Compound; Space group; Functional; Remark; Result; measured
Bi₃FeO₇; #20; DFT (r2SCAN); -; "largest atomic moment 2.26 μB; magnetisation 0.00 T; lead of parallel spins over the best other order -15 meV per magnetic atom"; -
LiGdCl₄; #88; DFT (r2SCAN); the magnetic order is undecided; "largest atomic moment 6.97 μB; magnetisation 0.59 T; lead of parallel spins over the best other order 0.0 meV per magnetic atom"; -
W₁₇O₄₇; #10; r2SCAN+U; the magnetic order is undecided; "largest atomic moment 0.62 μB; magnetisation 0.02 T; size of the spin polarisation at Fermi level 7 %; lead of parallel spins over the best other order -5 meV per magnetic atom"; -
rutile PdF2; P42/mnm; hybrid DFT (HSE06); -; "largest atomic moment 1.44 μB; magnetisation 0.00 T; lead of parallel spins over the best other order -75 meV per magnetic atom"; -
NaSrVF₆; #19; r2SCAN+U; the magnetic order is undecided; "largest atomic moment 1.53 μB; magnetisation 0.18 T; lead of parallel spins over the best other order 0.0 meV per magnetic atom"; -
CaGd₂Te₄; #10; DFT (r2SCAN); -; "largest atomic moment 7.03 μB; magnetisation 0.00 T; lead of parallel spins over the best other order -1 meV per magnetic atom"; -
Fe3GaC; Pm-3m; OFR2; -; "largest atomic moment 1.58 μB; magnetisation 0.00 T; size of the spin polarisation at Fermi level 0.00 %; lead of parallel spins over the best other order -8 meV per magnetic atom"; -
MoCoB₂; #62; DFT (r2SCAN); the magnetic order is undecided; "largest atomic moment 0.45 μB; magnetisation 0.00 T; size of the spin polarisation at Fermi level 0.00 %; lead of parallel spins over the best other order -3 meV per magnetic atom"; -
Cd3Mn2Te5; I-4m2; DFT (r2SCAN); -; "largest atomic moment 4.37 μB; magnetisation 0.00 T; lead of parallel spins over the best other order -51 meV per magnetic atom"; -
alpha-sodium ferrite; -; r2SCAN+U; -; "largest atomic moment 4.03 μB; magnetisation 0.00 T; lead of parallel spins over the best other order -1 meV per magnetic atom"; "saturation moment per atom = 1.25 μB (in a saturating field, pulsed-field magnetization to 25 T); NaFeO2 (β, Pna21): ordered moment = 4.2 μB (for Fe, 290 K)"
Mg₃FeGe₂O₈; #26; r2SCAN+U; -; "largest atomic moment 3.47 μB; magnetisation 0.00 T; lead of parallel spins over the best other order -1 meV per magnetic atom"; -
SrCaCoN₂; #12; DFT (r2SCAN); -; "largest atomic moment 1.63 μB; magnetisation 0.00 T; lead of parallel spins over the best other order -177 meV per magnetic atom"; -
SmFeAl₄; #11; DFT (r2SCAN); 4f moments left out; "largest atomic moment 1.92 μB; magnetisation 0.00 T; size of the spin polarisation at Fermi level 0.00 %; lead of parallel spins over the best other order -73 meV per magnetic atom"; -
BaCo2(AsO4)2; P-3; r2SCAN+U; -; "largest atomic moment 2.49 μB; magnetisation 0.00 T; lead of parallel spins over the best other order -2 meV per magnetic atom"; BaCo2(AsO4)2 (R-3): ordered moment = 2.5 μB (single crystal, for Co, 1.8 K, VSM)
Pr₇Hg₃; #186; DFT (r2SCAN); 4f moments left out; "largest atomic moment 0.38 μB; magnetisation 0.00 T; size of the spin polarisation at Fermi level 0.00 %; lead of parallel spins over the best other order -117 meV per magnetic atom"; -
Fe₄CoGa; #123; DFT (r2SCAN); -; "largest atomic moment 2.92 μB; magnetisation 1.99 T; size of the spin polarisation at Fermi level 43 %; lead of parallel spins over the best other order 8 meV per magnetic atom"; -
GeNbO₄; #141; DFT (r2SCAN); -; "largest atomic moment 0.54 μB; magnetisation 0.00 T; lead of parallel spins over the best other order -12 meV per magnetic atom"; -
GdRu₃B₂; #191; DFT (r2SCAN); -; "largest atomic moment 7.12 μB; magnetisation 0.95 T; size of the spin polarisation at Fermi level 19 %; lead of parallel spins over the best other order 33 meV per magnetic atom"; -
orthorhombic vanadium(III) phosphate; #63; r2SCAN+U; -; "largest atomic moment 1.52 μB; magnetisation 0.00 T; lead of parallel spins over the best other order -22 meV per magnetic atom"; ordered moment = 0.8 μB (for V, 2 K, neutron powder diffraction)
MoCoSi; Pnma; DFT (r2SCAN); -; "largest atomic moment 0.66 μB; magnetisation 0.28 T; size of the spin polarisation at Fermi level 34 %; lead of parallel spins over the best other order 7 meV per magnetic atom"; -
Fe₅Pd₇; #12; DFT (r2SCAN); -; "largest atomic moment 3.43 μB; magnetisation 1.24 T; size of the spin polarisation at Fermi level 61 %; lead of parallel spins over the best other order 28 meV per magnetic atom"; -
CaCr₂O₆; #12; r2SCAN+U; -; "largest atomic moment 1.03 μB; magnetisation 0.22 T; lead of parallel spins over the best other order 2 meV per magnetic atom"; -
trirutile-type nickel tantalate; -; DFT (r2SCAN); -; "largest atomic moment 1.66 μB; magnetisation 0.00 T; lead of parallel spins over the best other order -7 meV per magnetic atom"; ordered moment = 1.6 μB (for Ni, 1.5 K, neutron powder diffraction)
Co₁₀Ge₃O₁₆; #166; r2SCAN+U+rVV10; -; "largest atomic moment 2.62 μB; magnetisation 0.47 T; lead of parallel spins over the best other order -38 meV per magnetic atom"; -
Ti₃Au₄; #139; DFT (r2SCAN); the magnetic order is undecided; "largest atomic moment 0.53 μB; magnetisation 0.06 T; size of the spin polarisation at Fermi level 0.00 %; lead of parallel spins over the best other order 1 meV per magnetic atom"; -
YFeCo; #74; DFT (r2SCAN); -; "largest atomic moment 2.71 μB; magnetisation 0.75 T; size of the spin polarisation at Fermi level 40 %; lead of parallel spins over the best other order 113 meV per magnetic atom"; -
MnCo₈; #139; DFT (r2SCAN); -; "largest atomic moment 3.47 μB; magnetisation 2.09 T; size of the spin polarisation at Fermi level 52 %; lead of parallel spins over the best other order 89 meV per magnetic atom"; -
HoMnGe; #62; DFT (r2SCAN); 4f moments left out; "largest atomic moment 3.76 μB; magnetisation 0.00 T; size of the spin polarisation at Fermi level 0.00 %; lead of parallel spins over the best other order -78 meV per magnetic atom"; -
Ta₆W₅Fe; #71; DFT (r2SCAN); -; "largest atomic moment 1.66 μB; magnetisation 0.00 T; size of the spin polarisation at Fermi level 0.00 %; lead of parallel spins over the best other order -17 meV per magnetic atom"; -
Sc₁₂Co₆Al; #204; DFT (r2SCAN); -; "largest atomic moment 0.83 μB; magnetisation 0.03 T; size of the spin polarisation at Fermi level 32 %; lead of parallel spins over the best other order 14 meV per magnetic atom"; -
Ac₅Pd₂O₁₂; #12; DFT (r2SCAN); -; largest atomic moment 0.13 μB; -
MgCoO₂; #11; r2SCAN+U; -; "largest atomic moment 2.61 μB; magnetisation 0.00 T; lead of parallel spins over the best other order -26 meV per magnetic atom"; -